Calculated properties

| formula | space group | functional | volume at 300 K from a machine-learned potential including vibrational effects [Å³ per atom] | observed |
|---|---|---|---|---|
| BaCo6Ni6B6 | R-3m, #166 | a learned potential, at 300 K with vibrations, on a structure that the potential relaxed and DFT didn't | 10.38 | - |
| Zr5Bi3As | P63/mcm, #193 | a learned potential, at 300 K with vibrations, on a structure that the potential relaxed and DFT didn't | 22.08 | - |
| Y3Cu3Sb4 | I-43d | a learned potential, at 300 K with vibrations, on a structure that the potential relaxed and DFT didn't | 21.60 | - |
| Tm2Cd6Zn | C2/m, #12 | a learned potential, at 300 K with vibrations, on a structure that the potential relaxed and DFT didn't | 21.64 | - |
| K3Y(BO3)2 | Pnnm, #58 | a learned potential, at 300 K with vibrations, on a structure that the potential relaxed and DFT didn't | 14.65 | - |
| Cu2Ge2SiAs4 | I-4m2, #119 | a learned potential, at 300 K with vibrations, on a structure that the potential relaxed and DFT didn't | 20.92 | - |
| Tb2Rh3In | R-3m | a learned potential, at 300 K with vibrations, on a structure that the potential relaxed and DFT didn't | 18.98 | - |
| TaRhGe | Pnma | a learned potential, at 300 K with vibrations, on a structure that the potential relaxed and DFT didn't | 15.20 | - |
| Li4ZnP2 | R3m, #160 | a learned potential, at 300 K with vibrations, on a structure that the potential relaxed and DFT didn't | 14.80 | - |
| LuPdAs | P63/mmc, #194 | a learned potential, at 300 K with vibrations, on a structure that the potential relaxed and DFT didn't | 18.94 | - |
| Ti5Si3C | P63/mcm, #193 | a learned potential, at 300 K with vibrations, on a structure that the potential relaxed and DFT didn't | 13.83 | - |
| LuCo6Ni6B6 | R-3m, #166 | a learned potential, at 300 K with vibrations, on a structure that the potential relaxed and DFT didn't | 9.84 | - |
| Ce3Te4 | I-43d, #220 | a learned potential, at 300 K with vibrations, on a structure that the potential relaxed and DFT didn't | 30.90 | - |
| V13OsSb2 | Fm-3, #202 | a learned potential, at 300 K with vibrations, on a structure that the potential relaxed and DFT didn't | 14.46 | - |
| TbNi2P2 | I4/mmm | a learned potential, at 300 K with vibrations, on a structure that the potential relaxed and DFT didn't | 14.06 | volume 14.01 Å³/atom (diffraction) |
| Li3CoF5 | P21, #4 | a learned potential, at 300 K with vibrations, on a structure that the potential relaxed and DFT didn't | 9.43 | - |
| HoGa2 | Imma | a learned potential, at 300 K with vibrations, on a structure that the potential relaxed and DFT didn't | 19.90 | HoGa2 (P6/mmm): volume 20.51 Å³/atom (diffraction) |
| Ni3Zn3Si4 | Im-3m | a learned potential, at 300 K with vibrations, on a structure that the potential relaxed and DFT didn't | 13.55 | - |
| LaPd4Ge12 | Im-3, #204 | a learned potential, at 300 K with vibrations, on a structure that the potential relaxed and DFT didn't | 18.85 | - |
| Zr5BBi3 | P63/mcm, #193 | a learned potential, at 300 K with vibrations, on a structure that the potential relaxed and DFT didn't | 20.84 | - |
| BeB2C2 | Pbcm, #57 | a learned potential, at 300 K with vibrations, on a structure that the potential relaxed and DFT didn't | 7.86 | - |
| Lu3MnPd8Sn4 | Pm-3m | a learned potential, at 300 K with vibrations, on a structure that the potential relaxed and DFT didn't | 17.88 | - |
| LuRu2Sb | Fm-3m, #225 | a learned potential, at 300 K with vibrations, on a structure that the potential relaxed and DFT didn't | 16.80 | - |
| MoNiB | Pnma, #62 | a learned potential, at 300 K with vibrations, on a structure that the potential relaxed and DFT didn't | 10.27 | - |
| ordered Zr0.5Ti0.5Ge | Cmcm, #63 | a learned potential, at 300 K with vibrations, on a structure that the potential relaxed and DFT didn't | 18.28 | - |
| BaRu4Sb12 | Im-3, #204 | a learned potential, at 300 K with vibrations, on a structure that the potential relaxed and DFT didn't | 23.87 | - |
| La2Rh3Ge4 | Cmcm, #63 | a learned potential, at 300 K with vibrations, on a structure that the potential relaxed and DFT didn't | 19.29 | - |
| La5Ru3Al2 | I213 | a learned potential, at 300 K with vibrations, on a structure that the potential relaxed and DFT didn't | 24.60 | - |
| AlRhTa2O8 | Imm2 | a learned potential, at 300 K with vibrations, on a structure that the potential relaxed and DFT didn't | 10.71 | - |